First-principles data

Crystal	Symmetry	Case	experiment	Functional	Result
tetragonal LiF	I4/mmm, No. 139	cadmium incorporated on the lithium sublattice, under +0.5% of biaxial strain in the (001) plane, 1 in 16	undoped LiF (rock salt, Fm-3m): band gap = 13.7 eV (mostly low-temperature values)	HSE06@PBE	calculated maximum bandgap in the neighbourhood of the Fermi energy 5.544 eV; calculated highest occupied to lowest unoccupied eigenvalue gap 1.173 eV; cell spin magnetic moment 1 Bohr magnetons; largest local magnetic moment (spin contribution) 0.248 Bohr magnetons
rhombohedral Zn2HfSnO6	R3, No. 146	-	-	HSE06@PBE	calculated maximum bandgap in the neighbourhood of the Fermi energy 4.265 eV; calculated highest occupied to lowest unoccupied eigenvalue gap 4.265 eV
InGa3Se2S2	P3m1	neutral Se vacancy (next to 3 In), 32-atom cell	-	HSE06@PBE	calculated maximum bandgap in the neighbourhood of the Fermi energy 1.187 eV; calculated highest occupied to lowest unoccupied eigenvalue gap 1.187 eV
Al6P5N	P31m	neutral Al vacancy (site 3 of 3), 36-atom cell	-	rSCAN	calculated maximum bandgap in the neighbourhood of the Fermi energy 0.548 eV; calculated highest occupied to lowest unoccupied eigenvalue gap 0.000 eV
monoclinic ordered Hf0.5Zr0.5O2	P21, No. 4	scandium incorporated on the zirconium sublattice, 1 in 4	-	HSEsol	calculated maximum bandgap in the neighbourhood of the Fermi energy 4.447 eV; calculated highest occupied to lowest unoccupied eigenvalue gap 0.000 eV; cell spin magnetic moment 0.996 Bohr magnetons; largest local magnetic moment (spin contribution) 0.192 Bohr magnetons
monoclinic ordered Mg0.5Zn0.5O	Cm, No. 8	neutral oxygen vacancy defect (site 8 of 8), 32-atom cell	Mg0.5Zn0.5O (alloy): band gap = 4.5 eV (film)	DFT (LDA)	calculated maximum bandgap in the neighbourhood of the Fermi energy 1.243 eV; calculated highest occupied to lowest unoccupied eigenvalue gap 1.243 eV
orthorhombic MgSiN2	-	-	band gap = 5.6 eV (X-ray emission and absorption)	DFT-r2SCAN	calculated maximum bandgap in the neighbourhood of the Fermi energy 4.595 eV; calculated highest occupied to lowest unoccupied eigenvalue gap 4.595 eV
cubic MgIr2O4	Fd-3m, No. 227	neutral magnesium vacancy defect, 28-atom cell	-	DFT-PBEsol	calculated maximum bandgap in the neighbourhood of the Fermi energy 0.587 eV; calculated highest occupied to lowest unoccupied eigenvalue gap 0.000 eV
tetragonal ordered BaHf0.5Zr0.5O3	P4/mmm, No. 123	neutral lithium at an interstitial site, 30-atom cell	-	DFT-PBE	calculated maximum bandgap in the neighbourhood of the Fermi energy 3.368 eV; calculated highest occupied to lowest unoccupied eigenvalue gap 0.000 eV
orthorhombic Na2CdSiO4	C2221, No. 20	neutral helium at an interstitial site, 32-atom cell	-	DFT-r2SCAN	calculated maximum bandgap in the neighbourhood of the Fermi energy 3.074 eV; calculated highest occupied to lowest unoccupied eigenvalue gap 3.074 eV
trigonal SnSi5C6	P3m1, No. 156	-	-	DFT-HSE06	calculated maximum bandgap in the neighbourhood of the Fermi energy 1.516 eV; calculated highest occupied to lowest unoccupied eigenvalue gap 1.516 eV
cubic perovskite CsCaF3	-	-	-	HSE06@PBE	calculated maximum bandgap in the neighbourhood of the Fermi energy 9.376 eV; calculated highest occupied to lowest unoccupied eigenvalue gap 9.376 eV
tetragonal HfThSi2O8	I-4m2, No. 119	nitrogen incorporated on the oxygen sublattice (site 1 of 2), 1 in 24	-	HSEsol	calculated maximum bandgap in the neighbourhood of the Fermi energy 4.342 eV; calculated highest occupied to lowest unoccupied eigenvalue gap 0.000 eV; cell spin magnetic moment 1 Bohr magnetons; largest local magnetic moment (spin contribution) 0.501 Bohr magnetons
monoclinic ordered Ge0.5Si2.5N4	Pm, No. 6	-	-	DFT-PBEsol	calculated maximum bandgap in the neighbourhood of the Fermi energy 3.871 eV; calculated highest occupied to lowest unoccupied eigenvalue gap 3.871 eV
CsLiTeO4	I-4	-	-	HSE06@PBE	calculated maximum bandgap in the neighbourhood of the Fermi energy 4.656 eV; calculated highest occupied to lowest unoccupied eigenvalue gap 4.656 eV
Mg4ZnO5	C2/m	H substituting for O (next to 4 Mg and 2 Zn), 1 in 15	-	PBE+D4	calculated maximum bandgap in the neighbourhood of the Fermi energy 3.393 eV; calculated highest occupied to lowest unoccupied eigenvalue gap 0.000 eV
orthorhombic ordered Mg0.4Zn0.6O	Imm2, No. 44	-	Mg0.4Zn0.6O (alloy, wurtzite, P63mc): optical gap = 4.35 eV (film, 298 K, direct-gap plot, excitonic edge, barrier layer, optical transmittance)	DFT-r2SCAN	calculated maximum bandgap in the neighbourhood of the Fermi energy 1.928 eV; calculated highest occupied to lowest unoccupied eigenvalue gap 1.928 eV
monoclinic Na2HCl	C2/m, No. 12	under +0.5% of biaxial strain in the (10-10) plane ({211} on the underlying cubic axes)	-	DFT-PBE	calculated maximum bandgap in the neighbourhood of the Fermi energy 3.948 eV; calculated highest occupied to lowest unoccupied eigenvalue gap 3.948 eV
trigonal Hf2ZrS5Se	P3m1, No. 156	-	-	DFT-HSE06	calculated maximum bandgap in the neighbourhood of the Fermi energy 1.083 eV; calculated highest occupied to lowest unoccupied eigenvalue gap 1.083 eV
hexagonal ordered WS1.5Se0.5	P-6m2, No. 187	chlorine incorporated on the sulfur sublattice (site 3 of 3), 1 in 18	-	GFN1-xTB (tight binding)	calculated maximum bandgap in the neighbourhood of the Fermi energy 0.583 eV; calculated highest occupied to lowest unoccupied eigenvalue gap 0.000 eV
4H-SiC	P63mc, No. 186	gallium incorporated on the silicon sublattice (site 1 of 2), 1 in 16	undoped SiC (4H, P63mc): band gap = 3.23 eV (indirect)	DFT-PBE	calculated maximum bandgap in the neighbourhood of the Fermi energy 1.953 eV; calculated highest occupied to lowest unoccupied eigenvalue gap 0.000 eV
monoclinic MgZn5O6	Cm, No. 8	iron incorporated on the zinc sublattice (site 3 of 5), 10% Fe	-	PBE0	calculated maximum bandgap in the neighbourhood of the Fermi energy 1.555 eV; calculated highest occupied to lowest unoccupied eigenvalue gap 1.222 eV; cell spin magnetic moment 4 Bohr magnetons; largest local magnetic moment (spin contribution) 3.281 Bohr magnetons
Hf2ZrTiO8	I-4	-	-	DFT-PBEsol	calculated maximum bandgap in the neighbourhood of the Fermi energy 3.449 eV; calculated highest occupied to lowest unoccupied eigenvalue gap 3.449 eV
orthorhombic ordered Hf0.5Ti0.5O2	P21212, No. 18	-	Hf0.5Ti0.5O2 (orthorhombic, Pbcn): optical gap = 3.42 eV (film, as deposited, indirect allowed transition, XPS Hf:Ti 0.48:0.52, optical absorption)	PBE0	calculated maximum bandgap in the neighbourhood of the Fermi energy 5.003 eV; calculated highest occupied to lowest unoccupied eigenvalue gap 5.003 eV
orthorhombic ordered Ge0.5Si0.5O2	Cmmm, No. 65	iron incorporated on the silicon sublattice, 1 in 4	-	B3LYP	calculated maximum bandgap in the neighbourhood of the Fermi energy 2.244 eV; calculated highest occupied to lowest unoccupied eigenvalue gap 2.244 eV; cell spin magnetic moment 2 Bohr magnetons; largest local magnetic moment (spin contribution) 1.817 Bohr magnetons
trigonal ordered In0.75Ga0.25Se0.75S0.25	P3m1, No. 156	-	-	PBE+D3	calculated maximum bandgap in the neighbourhood of the Fermi energy 0.544 eV; calculated highest occupied to lowest unoccupied eigenvalue gap 0.544 eV
SnS2	I41/amd	P substituting for S, 1 in 16	SnS2 (P-3m1): band gap = 2.2 eV (n-type)	DFT-r2SCAN	calculated maximum bandgap in the neighbourhood of the Fermi energy 0.507 eV; calculated highest occupied to lowest unoccupied eigenvalue gap 0.507 eV
orthorhombic CdInGaO4	Imma, No. 74	neutral indium vacancy defect, 28-atom cell	-	DFT-PBEsol	calculated maximum bandgap in the neighbourhood of the Fermi energy 0.790 eV; calculated highest occupied to lowest unoccupied eigenvalue gap 0.000 eV
Zn2SeS	P3m1	-	-	DFT-PBEsol	calculated maximum bandgap in the neighbourhood of the Fermi energy 1.437 eV; calculated highest occupied to lowest unoccupied eigenvalue gap 1.437 eV
InN	-	neutral nitrogen vacancy defect, 36-atom cell	undoped InN (P63mc): band gap = 0.7 eV (photoluminescence)	DFT (LDA)	calculated maximum bandgap in the neighbourhood of the Fermi energy 0.890 eV; calculated highest occupied to lowest unoccupied eigenvalue gap 0.000 eV
monoclinic ordered Cd0.4Zn0.6Se0.2Te0.8	Cm, No. 8	neutral tellurium vacancy defect (site 4 of 4), 30-atom cell	-	HSE03	calculated maximum bandgap in the neighbourhood of the Fermi energy 1.490 eV; calculated highest occupied to lowest unoccupied eigenvalue gap 1.490 eV
orthorhombic ordered Sn0.5Si0.25Ge0.25O2	Immm, No. 71	fluorine incorporated on the oxygen sublattice (next to 1 Ge, 1 Si and 1 Sn), 1 in 16	-	DFT-r2SCAN	calculated maximum bandgap in the neighbourhood of the Fermi energy 1.702 eV; calculated highest occupied to lowest unoccupied eigenvalue gap 0.000 eV